{"formula": "Ba4Cu2AsP", "sg": "No. 10", "xc": "r²SCAN", "theoretical density [g/cm³]": 4.321, "avg. NN distance rNN [Å]": 3.279, "lattice parameter a [Å]": 8.147, "length of lattice vector b [Å]": 4.756, "unit-cell parameter c [Å]": 8.241, "conventional-cell β [deg]": 109.7}
{"formula": "ScAlTa2O8", "sg": "Cmmm", "xc": "GGA-PBEsol", "remark": "without LO-TO splitting", "maximum zone-center phonon frequency (no LO-TO splitting) [cm^-1]": 824}
{"formula": "MgAs2P2", "sg": "No. 14", "xc": "BEEF-vdW", "formation energy per atom [eV/atom]": -0.24}
{"formula": "HfZrAu2", "sg": "No. 47", "xc": "HSE", "lowest zone-center optical phonon frequency (negative if imaginary) [cm^-1]": 67.85}
{"formula": "InGa2P3", "sg": "No. 119", "case": "-2.4% biaxial strain parallel to (001)", "xc": "r²SCAN", "remark": "without LO-TO splitting", "maximum zone-center phonon frequency (no LO-TO splitting) [cm^-1]": 379}
{"formula": "K2Au2SeS", "sg": "Pmc21", "xc": "GGA-PBEsol", "orientationally averaged electronic relative permittivity εr,∞": 4.526, "directionally averaged long-wavelength refractive index": 2.127}
{"formula": "Sn2WMoSe8", "sg": "No. 156", "xc": "r2SCAN+rVV10", "mean atomic volume [Å³/atom]": 23.0}
{"formula": "TiTaNi2Al4", "sg": "No. 25", "case": "uniaxial strain ∥ [001]: -2%", "xc": "HSE03+SOC", "theoretical band-gap energy [eV]": 0.00}
{"formula": "tetragonal perovskite potassium niobate", "observed": "KNbO3 (orthorhombic perovskite, Amm2): highest zone-centre phonon 600 cm⁻¹ (ceramic, 300 K, Raman)", "xc": "GGA-PBEsol", "remark": "without LO-TO splitting", "maximum zone-center phonon frequency (no LO-TO splitting) [cm^-1]": 587}
{"formula": "Zr2Au", "sg": "No. 140", "observed": "Zr2Au (I4/mmm): volume 20.52 Å³/atom (diffraction)", "xc": "r²SCAN", "mean atomic volume [Å³/atom]": 21.2}
{"formula": "In4GaAl3As8", "sg": "No. 119", "xc": "r2SCAN+D4", "effective mass of electrons [m0]": 0.07}
{"formula": "CsCaP", "sg": "No. 129", "xc": "GGA-PBEsol", "mean atomic volume [Å³/atom]": 33.4}
{"formula": "TaRu5Al4", "sg": "No. 123", "xc": "PET-MAD-S 1.6 (machine-learned potential)", "elastic stiffness constant C44 [GPa]": 107.7, "isotropic Poisson ratio (VRH)": 0.266, "polycrystalline P-wave velocity [km s⁻¹]": 6.112, "transverse wave speed cT in a polycrystalline solid [km s⁻¹]": 3.453, "elastic Debye temperature θD [K]": 476.1}
{"formula": "ZrMoSe4", "sg": "No. 187", "xc": "r2SCAN+rVV10", "formation energy per atom [eV/atom]": -1.00}
{"formula": "Cu2GaBSe4", "sg": "No. 82", "xc": "GGA-PBEsol", "bulk modulus K [GPa]": 83}
{"formula": "BeZnSi2Sb4", "sg": "No. 82", "xc": "optB88-vdW", "effective mass of electrons [m0]": 0.21}
{"formula": "Al3GaO6", "sg": "No. 8", "xc": "GGA-PBEsol", "transverse wave speed cT in a polycrystalline solid [km s⁻¹]": 4.719, "elastic Debye temperature θD [K]": 733.0}
{"formula": "B3GaN4", "sg": "No. 156", "xc": "GGA-PBEsol", "hole effective mass (harmonic mean over directions) [m0]": 0.914, "Hill shear modulus [GPa]": 233.2, "Hill-averaged Young's modulus [GPa]": 556.8, "elastic stiffness constant C11 [GPa]": 608.5, "elastic stiffness constant C12 [GPa]": 138.2}
{"formula": "MgScNS", "sg": "No. 123", "xc": "r2SCAN+D3(BJ)-ATM", "frequency of the highest optical mode at Γ in the computed cell [cm^-1]": 512.4}
{"formula": "Sc2NS", "sg": "No. 194", "xc": "GGA-PBEsol", "formation energy per atom [eV/atom]": -2.04}
{"formula": "RuRh2Pt", "sg": "No. 119", "case": "uniaxial strain ∥ [001]: +1%", "xc": "HSE", "remark": "without LO-TO splitting", "maximum zone-center phonon frequency (no LO-TO splitting) [cm^-1]": 216}
{"formula": "NbPdGe", "sg": "P63mc", "case": "on the lattice of HfPdGe", "xc": "HSE", "theoretical band-gap energy [eV]": 0.00}
{"formula": "AuFe2Zn", "sg": "No. 123", "xc": "optB88-vdW", "lowest zone-center optical phonon frequency (negative if imaginary) [cm^-1]": 116.9}
{"formula": "TiAgCu4", "sg": "No. 216", "xc": "GGA-PBEsol", "N(E) within ~0.2 eV of EF [states/eV per atom]": 0.693, "Hill shear modulus [GPa]": 71.41, "Hill-averaged Young's modulus [GPa]": 186.2, "elastic stiffness constant C11 [GPa]": 239.0, "elastic stiffness constant C12 [GPa]": 117.5, "elastic stiffness constant C44 [GPa]": 79.56}